Computed values

Calculations on β-AuSe (+1% uniaxial deformation along [001]) with HISS+SOC (remark: doubtful) yield a theoretical band gap of 0.44 eV. Experiment gives unstrained AuSe (β, C2/m) a band gap of 0.7 eV (bulk).
With PET-OMat-S (machine-learned potential), we obtain for CoMn (space group Pmma) a highest zone-centre vibration of the computed cell of 314.8 cm⁻¹.
Calculations on AsCu2PSi2Zr2 (space group P4mm) with DFT-PBEsol yield a lowest optical phonon at the zone centre (negative if imaginary) of 106.2 cm⁻¹, a resistivity from phonons at 300 K (in the basal plane) of 13.60 μΩ cm, a resistivity from phonons at 300 K (along c) of 36.08 μΩ cm, an electron-phonon coupling constant λ of 0.163 and an electrons' mean free path at 300 K of 19.20 nm.
With DFT-PBEsol, we obtain for As2CdP2SnSr4 (space group Pm) a hole mass (harmonic mean over directions) of 0.248 m_e.
With BLYP, we obtain for AlBiGaP (space group Pmm2) an energy of formation of -0.29 eV/atom.
With LAK, we obtain for zinc-blende InSb (space group F-43m) (+1% uniaxial strain along [110]) a volume of 37.8 Å³/atom. Measurements on unstrained InSb (F-43m) find a volume of 33.98 Å³/atom (diffraction).
Calculations on BeCaHSb (space group P3m1) with DFT-PBEsol (remark: without LO-TO splitting) yield a top optical phonon of 1492 cm-1.
Calculations on Co2IrNb (space group P4/mmm) ((110) in-plane biaxial strain of +1.6%) with HSEsol yield a density of states within about 0.2 eV of the Fermi level of 0.313 states/eV per atom, a mean Fermi velocity of 5.383 10⁵ m/s, an energy relative to the unstrained cell of 12.25 meV/atom and a mean in-plane stress, positive in tension of 9.715 GPa.